revPBE predicts that CoNiGeSi (P21/m) has a volume per atom of 12.9 Å^3/atom.
PET-MAD-S 1.6 (machine-learned potential) predicts that ordered Mg$_{0.5}$Cd$_{0.5}$Te (P3m1) (-3% uniaxial strain along [11-20]) has a volume per atom of 34.1 Å^3/atom.
revPBE+D3(BJ) gives rock salt rubidium iodide a volume per atom of 50.6 Å^3/atom. In the lab, it shows a volume of 49.47 Å³/atom (diffraction).
Vashishta (force field) gives SiO2 (P6422) a volume per atom of 13.3 Å^3/atom. In experiments on it, the volume is 13.23 Å³/atom (diffraction).
r²SCAN predicts that ordered Hf$_{0.5}$Zr$_{0.5}$Se$_2$ (I$\bar{4}$m2) has a volume per atom of 26.8 Å^3/atom.
PET-OMat-S (machine-learned potential) gives ordered Sc$_{0.6}$In$_{0.4}$N (Immm) (at 5 GPa) a volume per atom of 11.8 Å^3/atom.
rev-vdW-DF2 predicts that NaCl-type gallium telluride has a volume per atom of 25.5 Å^3/atom. When GaTe (C2/m) is measured, the volume is 29.94 Å³/atom (diffraction).
r2SCAN+SOC predicts that GeSb2S4 (I-4m2) (at 1 GPa) has a volume per atom of 22.7 Å^3/atom.
vdW-DF-cx predicts that rhombohedral sodium niobate (R3c) has a volume per atom of 12.1 Å^3/atom. Experiment gives it a volume of 11.93 Å³/atom (84 K, diffraction).
TPSS predicts that dhcp palladium (P6$_3$/mmc) has a volume per atom of 14.9 Å^3/atom. Measurements on Pd (Fm-3m) find a volume of 14.75 Å³/atom (diffraction).
r²SCAN gives Sn2CSi5 (Cmm2) (at 4 GPa) a volume per atom of 19.6 Å^3/atom.
PBE predicts that Sn$_2$HgCaLi$_4$ (R$\bar{3}$m) has a volume per atom of 21.0 Å^3/atom.
PBE predicts that V3In9Si (P63/mmc) has a volume per atom of 20.9 Å^3/atom.
PBEsol predicts that thorium monosilicide (Pm$\bar{3}$m) has a volume per atom of 23.1 Å^3/atom. In the lab, ThSi (Pnma) shows a volume of 24.08 Å³/atom (diffraction).
MACE-MPA-0 (machine-learned potential) gives Cu$_3$MnNi$_4$ (I4/mmm) (+1% biaxial strain in the (001) plane) a volume per atom of 11.8 Å^3/atom.
r²SCAN predicts that Ni$_2$ThGe$_2$ (I4/mmm) (-0.75% biaxial strain in the (001) plane) has a volume per atom of 16.6 Å^3/atom.